At the DFT (r2SCAN) level, La4Pd3Cu (Pmm2) shows a ΔHf of -0.67 eV per atom. According to DFT (r2SCAN), MgTa2N3 (Immm) has a ΔHf of -1.24 eV per atom. According to r2SCANh, Zn12PbSi5O24 (P1) has a ΔHf of -2.11 eV per atom. According to hybrid DFT (HSE06), V8Ca7LiO16 (C2/m) has a ΔHf of -2.70 eV per atom. At the DFT (r2SCAN) level, Ga3Co (P4_2/mnm) shows a ΔHf of -0.19 eV per atom. When Ga3Co (P42/mnm) is measured, the formation enthalpy is -118 kJ/mol (give or take 0.023, by high-temperature direct synthesis calorimetry). According to r2SCAN+rVV10, MnBi7Sb24Se48 (Cm) has a ΔHf of -0.30 eV per atom. According to DFT (r2SCAN), CuHf2Si2 (C2/m) has a ΔHf of -0.72 eV per atom. At the r2SCAN+rVV10 level, CdSb2 (I4_122) shows a ΔHf of -0.04 eV per atom. According to DFT (r2SCAN), Be8MoMg7Si16P32 (I-4) has a ΔHf of -0.40 eV per atom. According to DFT (r2SCAN), Zr2AlC MAX phase (P63/mmc) has a ΔHf of -0.74 eV per atom. According to r2SCAN+rVV10, Ca4DyO10B3 (Cm) has a ΔHf of -3.29 eV per atom. According to DFT (r2SCAN), OsFe7 (Im-3m) has a ΔHf of 0.04 eV per atom. According to DFT (r2SCAN), ZrCs2As2O8 (Pnma) has a ΔHf of -2.10 eV per atom. According to DFT (r2SCAN), Sn3Ac2 (P-1) has a ΔHf of -0.78 eV per atom. At the DFT (r2SCAN) level, Sc6Ru7Ga16 (Fm-3m) shows a ΔHf of -0.56 eV per atom. At the DFT (PBEsol) level, B2 AlIr shows a ΔHf of -0.93 eV per atom. As measured, it has a formation enthalpy of -185.5 kJ/mol (powder, direct synthesis calorimetry). According to r2SCAN+rVV10, CuYTe2 (C2/m) has a ΔHf of -1.06 eV per atom. According to r2SCAN+rVV10, AuSe2 (P2_1/m) has a ΔHf of -0.05 eV per atom. At the DFT (r2SCAN) level, Pd8Si (I4/mmm) shows a ΔHf of -0.19 eV per atom. According to r2SCANh, Al2CaAs2 (R-3m) has a ΔHf of -0.85 eV per atom. At the DFT (r2SCAN) level, γ-CuTi (P4/nmm) shows a ΔHf of -0.14 eV per atom. Experimentally, it has a formation enthalpy of -22.2 kJ/mol (powder, calorimetry). According to r2SCAN+rVV10, SnCdAg2Te4 (I-42m) has a ΔHf of -0.23 eV per atom. According to DFT (r2SCAN), MnCo5Al4 (P4/mmm) has a ΔHf of -0.45 eV per atom. According to DFT (r2SCAN), Al8Ir2V (Immm) has a ΔHf of -0.64 eV per atom.